Simulation summary

Calculations on a two-dimensional crystal of ordered Al0.5Ga0.5Te0.25Se0.25S0.5 with SCAN (remark: doubtful) yield an IP of 5.69 eV.

With PBEsol, we obtain for a sheet of Al6TeS2Se3 (remark: doubtful) an IP of 5.83 eV.

With PBE, we obtain for the (11-20) surface plane of ordered Sn0.5Ge0.25Si0.25 (space group P3m1) (8.6 Å film, hydrogen-capped) an IP of 4.59 eV.

With PBE0@PBE, we obtain for a sheet of alpha-GeSe (space group Pnma) (1 layer) an IP of 5.05 eV. Measurements on GeSe (orthorhombic layered, Pnma) find an ionisation energy of 5.48 eV (XPS).

With PBEsol+U, we obtain for the (110) surface plane of B1 ZnO (10.7 Å film) an IP of 5.31 eV. In the lab, ZnO (P63mc) shows an ionisation energy of 7.82 eV (photothreshold).

With PBEsol+D3, we obtain for a sheet of BiSbSe2Te (space group R-3m) (2 layers) an IP of 5.55 eV.

With r2SCAN, we obtain for a sheet of hexagonal GaTe (space group P63/mmc) (1 layer) an IP of 5.53 eV. In the lab, GaTe (C2/m) shows an ionisation energy of 4.95 eV.

With LDA, we obtain for a two-dimensional crystal of CrSBr (space group Pmmn) (2 layers) an IP of 5.80 eV.

Calculations on the (11-20) surface plane of ordered PbSe0.5Te0.5 (space group R-3m) (4.4 Å film) with r2SCAN yield an IP of 4.90 eV.

With PBEsol, we obtain for the (110) surface plane of TiCoBi intermetallic (space group F-43m) (10.5 Å film) an IP of 4.24 eV.

With PBE+D3(BJ), we obtain for a (11-20) film of AlBN2 (about 9 Å thick ({110} on the underlying cubic axes)) an IP of 5.01 eV.

With PBE0@PBE, we obtain for the (010) surface plane of tin sulfide (SnS) (space group Pnma) (6.0 Å film) an IP of 5.52 eV. In the lab, SnS (Pnma) shows an ionisation energy of 4.71 eV (single crystal, 300 K, XPS).